Simulation summary

1. CsAuO$_{2}$ (space group Pmma): r²SCANh V/N 26.4 A^3/atom
2. YbOCl (space group P4/nmm): r²SCAN computed minimum vertical gap between the valence and conduction bands 0.59 eV
3. ordered Na$_{0.25}$Li$_{0.75}$N (space group Pm): r²SCAN magnetic moment per atom 0.00 μB per atom
4. LiCuAl$_{2}$Se$_{4}$ (space group I$\bar{4}$): HSE06 computed E$_{g}$ 3.00 eV
5. Cu$_{2}$ThO$_{4}$ (space group I4$_{1}$/a): r²SCAN heat of formation -2.16 eV per atom
6. MnFeAlO$_{4}$ (space group Imma): r²SCAN+U maximum local magnetic moment 3.43 Bohr magnetons, saturation magnetisation μ_0M_s 0.00 T, energy gain of the FM state over the most stable alternative spin configuration -47 meV per magnetic atom
7. Cs3SbTe4 (space group P-421c): r²SCAN computed E$_{g}$ 1.11 eV
8. scheelite hafnium germanate: evGW0 computed E$_{g}$ 6.82 eV
9. CaRu$_{6}$B$_{4}$ (space group P$\bar{6}$m2): PBE V/N 11.8 A^3/atom
10. K2NaAlF6 (space group Fm-3m): r²SCAN0 computed E$_{g}$ 10.97 eV
11. TlF3 (space group Pnma): PET-OMAD isochore slope dP/dT at 300 K computed with a machine-learned force field 4.33 MPa/K
12. CaUF$_{6}$ (space group P$\bar{6}$m2): r²SCAN (remark: the magnetic order is undecided) maximum local magnetic moment 1.65 Bohr magnetons, saturation magnetisation μ_0M_s 0.23 T, energy gain of the FM state over the most stable alternative spin configuration 0.0 meV per magnetic atom
13. LiMgBN$_{2}$ (space group I$\bar{4}$m2): r²SCAN V/N 12.6 A^3/atom
14. ZrPdAs (space group P$\bar{6}$2m), spin-paired calculation: r²SCAN V/N 17.3 A^3/atom [experiment: ZrPdAs (Pmmn): volume = 16.72 Å³/atom (diffraction)]
15. Ta2WN2 (space group I4/mmm): r²SCAN calculated density 16.21 g/cm3, cohesive energy 7.64 eV per atom, total DOS at the Fermi energy 0.299 per eV per atom
16. NbBO$_{4}$ (space group I4$_{1}$/amd): r²SCAN+U heat of formation -2.90 eV per atom